| Crystal | Space group | Case | Theory | Remark | Work function [eV] | lab value |
|---|---|---|---|---|---|---|
| monoclinic RuCoGeSi (1 0 0) surface | No. 4 | 9.2 Å thin film | GGA-PBEsol | - | 4.40 | - |
| WC-type NbN (11-20) surface | No. 187 | 4.4 Å thin film | r²SCAN | - | 3.83 | NbN (phase not stated): work function = 3.92 eV |
| Mg3Sn | - | thin film exposing the (0001) face, thickness ≈ 10 Å, Cd substituted for the outermost Mg | DFT-LDA | - | 4.23 | - |
| tetragonal WMoN (1 1 0) surface | No. 109 | 6.0 Å thin film | GGA-PBE | - | 4.17 | - |
| B1 InP (1 1 0) surface | - | 3.9 Å thin film | rSCAN | - | 4.71 | InP (F-43m): work function = 4.65 eV ((110) face) |
| orthorhombic ordered NiGe0.5Si0.5 (0 1 0) surface | No. 26 | 16.9 Å thin film | r²SCAN | - | 4.42 | - |
| HfVN2 | P-6m2 | (11-20) surface, 8.9 Å film | r²SCAN | - | 3.93 | - |
| trigonal TiMoN2 (10-10) surface | No. 164 | 12.3 Å thin film | GGA-PBE | - | 3.81 | - |
| Ca2N | - | thin film exposing the (11-20) face, thickness ≈ 9 Å, Ba substituted for the outermost Ca | GGA-PBEsol | - | 2.01 | - |
| fcc Mg (0 0 1) surface | - | 20.3 Å thin film | GGA-PBEsol | - | 3.70 | Mg (P63/mmc): work function = 3.68 eV (polycrystal, photoelectric) |
| tetragonal IrCuAl4 (1 0 0) surface | No. 97 | 12.2 Å thin film | GGA-PBE | - | 4.25 | - |
| orthorhombic HfTa3 (0 1 0) surface | No. 65 | 9.5 Å thin film | DFT-LDA | - | 4.64 | - |
| orthorhombic Ta3Ti (0 1 0) surface | No. 65 | 7.0 Å thin film | DFT-LDA | - | 4.43 | - |
| tetragonal FeTe | No. 129 | two-dimensional crystal, 1-layer | GGA-PBE | - | 4.20 | FeTe (P4/nmm): work function = 4.43 eV (film, 10 layers, (001) face, UPS) |
| Nb2C | - | thin film exposing the (100) face, ~11 Å thick | r²SCAN | - | 3.28 | - |
| monoclinic ordered Ta0.5Nb0.5P (0 1 0) surface | No. 8 | 5.0 Å thin film | GGA-PBE | - | 4.60 | - |
| Mo2S3Se | - | P substituting for S (site 2 of 3) in a sheet, 16.7% P | GGA-PBEsol | doubtful | 5.70 | - |
| NiPd | R-3m | (11-20) surface, 5.3 Å film | DFT-LDA | - | 5.12 | - |
| Fe3Co2Ni | P-3m1 | (11-20) surface, 8.0 Å film | r2SCAN+rVV10 | - | 4.92 | - |
| MnS2 | Pa-3 | (001) surface, 8.2 Å film | GGA-PBE | doubtful | 4.68 | - |
| Ti2Sn2S4TeSe3 | - | sheet | GGA-PBE | doubtful | 5.76 | - |
| NiSi | - | (010) film, about 8 Å thick, with Pd for the outermost Ni | GGA-PBEsol | - | 4.87 | - |
| orthorhombic TiNiSi2 (1 0 0) surface | No. 31 | 7.6 Å thin film | DFT-LDA | - | 4.46 | - |
| Bi2Se3 | - | Cl_Se (6-fold site) in a sheet, doped with 8.33% chlorine, biaxially strained in-plane by +1% | HSE | - | 4.51 | - |
| monoclinic ordered W0.4Mo0.6 (1 0 0) surface | No. 12 | 12.8 Å thin film | GGA-PBEsol | - | 4.21 | - |
| rhombohedral Hf2CN (11-20) surface | No. 166 | 9.7 Å thin film | GGA-PBE | - | 2.95 | - |
| AlPN2 | - | Ge_Al in a sheet, dopant: Ge, 25% | GGA-PBE | doubtful | 4.02 | - |
| ordered W0.5Mo0.5Te2 | - | two-dimensional crystal | r2SCAN+rVV10 | - | 4.63 | - |
| monoclinic WMoC (0 0 1) surface | No. 14 | 12.1 Å thin film | GGA-PBE | - | 4.22 | - |
| Zr2CAl MAX phase (10-10) surface | - | 11.4 Å thin film | r²SCAN | - | 3.70 | - |
| orthorhombic W2MoSi6 (0 0 1) surface | No. 21 | 19.8 Å thin film | GGA-PBE | - | 4.26 | - |
| Sb2SeTe2 | - | P_Se in a sheet, on 1 of 7 sublattice sites | GGA-PBE | doubtful | 4.94 | - |